DFT results

1. CdHgZn6Se8 (P3m1): AK13 theoretical band gap 1.49 eV
2. Al3GaN4 (P-4m2), biaxially strained by -1% in the (100) plane: evGW0@PBEsol theoretical band gap 4.73 eV [measured: Al3GaN4 (alloy, P63mc): band gap = 5.2 eV (film, doped, 295 K, photoluminescence)]
3. Ga3N5Y2 (Imm2): HSE06 hybrid DFT theoretical band gap 1.97 eV
4. Cd3MgTe4 (P3m1): PBEsol+U theoretical band gap 0.88 eV
5. Hf2Rh3Y (P4/mmm): SCAN theoretical band gap 0.00 eV
6. PtS3TeV (P3m1), in the unit cell of SnPtS3Te: HSE06 hybrid DFT theoretical band gap 0.00 eV
7. AgLaY4 (P4/mmm): HSE06 hybrid DFT theoretical band gap 0.00 eV
8. Cu3Ni (R-3m): optB86b-vdW theoretical band gap 0.00 eV [measured: Cu0.75Ni0.25 (alloy, Fm-3m): band gap = 0 eV (metallic, no gap)]
9. Ti3Cu3SiGe2 (P-62m): HSE06 hybrid DFT theoretical band gap 0.00 eV
10. AsGaIn4P4 (I-4m2), pressurized to 0.5 GPa: HSE06 hybrid DFT theoretical band gap 1.28 eV
11. CsCdHgGaSe4 (C2): r2SCANh theoretical band gap 2.09 eV
12. baddeleyite-type TiO2 (P21/c): r2SCAN meta-GGA theoretical band gap 2.70 eV [measured: TiO2 (phase not stated): band gap = 3.0 eV (298 K)]